DFT results

orthorhombic W2Ta2CN3 (No. 25)
functional: OFR2
calculated energy band gap: 0.00 eV

tetragonal TlCs4Br5 (No. 79), +0.5% (001) biaxial strain
functional: DFT-HSE06
calculated energy band gap: 4.86 eV

tetragonal GeSi7 (No. 115)
functional: DFT-HSE06
calculated energy band gap: 1.11 eV

hexagonal Ru2B3 (No. 194)
functional: DFT-HSE06
calculated energy band gap: 0.00 eV

orthorhombic TlHIBr (No. 46)
functional: TPSS
calculated energy band gap: 2.35 eV

YTeF (C2/m)
functional: DFT-r2SCAN
calculated energy band gap: 0.81 eV

cubic SnPtScLi (No. 216), +1% (001) biaxial strain
functional: DFT-HSE06
calculated energy band gap: 1.05 eV

orthorhombic VWC2 (No. 38)
functional: DFT-r2SCAN
calculated energy band gap: 0.00 eV

trigonal AlSiCN (No. 156), +2.4% biaxial (0001) strain at constant perpendicular cell length
functional: HLE17
calculated energy band gap: 4.36 eV

tetragonal AlIr2Sr2Si (No. 99), -3% (001) biaxial strain
functional: DFT (LDA)
calculated energy band gap: 0.00 eV

rhombohedral NdCsO2 (No. 166), 4 GPa
functional: DFT-r2SCAN
calculated energy band gap: 1.27 eV

tetragonal Sn7Ge (No. 121)
functional: HISS
calculated energy band gap: 0.00 eV

cubic BaZrO3 (Pm-3m), -2% uniaxial strain along [001]
functional: DFT-HSE06
calculated energy band gap: 4.60 eV
experiment: unstrained BaZrO3 (cubic perovskite, Pm-3m): band gap = 5.33 eV

monoclinic AgRbSb2S4 (No. 5)
functional: DFT-r2SCAN
calculated energy band gap: 1.36 eV

Ba2MgF6 (I4/mmm)
functional: HISS
calculated energy band gap: 10.00 eV

rhombohedral AlScPAs (No. 160), -1% (11-20) biaxial strain
functional: B1WC
calculated energy band gap: 1.68 eV

orthorhombic ZnCdMgO3 (No. 44)
functional: optPBE-vdW
calculated energy band gap: 0.83 eV

rhombohedral Zr3Si3N8 (No. 166)
functional: DFT-HSE06
calculated energy band gap: 2.12 eV

tetragonal Hf3Si2 (No. 127), +0.5% (001) biaxial strain
functional: DFT (LDA)
calculated energy band gap: 0.00 eV

rhombohedral Al3GaBP5 (No. 160), -2% (0001) biaxial strain
functional: r2SCAN+rVV10
calculated energy band gap: 1.19 eV

Ta2Nb4C3 (P-3m1)
functional: LDA (VWN)
calculated energy band gap: 0.00 eV

orthorhombic Li7NaO4 (No. 44)
functional: DFT-r2SCAN
calculated energy band gap: 3.59 eV

4H-SnS2, +4.5% biaxial (0001) strain at constant perpendicular cell length
functional: mTASK
calculated energy band gap: 2.03 eV
experiment: unstrained SnS2 (4-layer polytype, P63mc): band gap = 2.22 eV (optical absorption)

monoclinic Ga4TeSeS2 (No. 8)
functional: DD-PBE0+SOC
calculated energy band gap: 1.80 eV

rhombohedral BiMg2SbO6 (No. 148)
functional: DFT-HSE06
calculated energy band gap: 3.83 eV

ScTaO4 (I41md), on the lattice of IrTaO4
functional: DFT-HSE06
calculated energy band gap: 4.94 eV

rocksalt BaO (No. 225), +1.2% (001) biaxial strain
functional: EV93
calculated energy band gap: 2.41 eV
experiment: unstrained BaO (Fm-3m): band gap = 4.2 eV (single crystal)

NiCN2 (R-3m)
functional: PBEsol+DMFT
calculated energy band gap: 2.71 eV

monoclinic Au2RbK3Sb2 (No. 6)
functional: DFT-HSE06
calculated energy band gap: 1.50 eV

cubic HgMgLiSb (No. 216), using the LiMgHgBi cell parameters
functional: WC
calculated energy band gap: 0.18 eV

tetragonal MgBaSbF (No. 129)
functional: TASK
calculated energy band gap: 2.19 eV

orthorhombic Pd4SiGe (No. 74)
functional: HISS
calculated energy band gap: 0.00 eV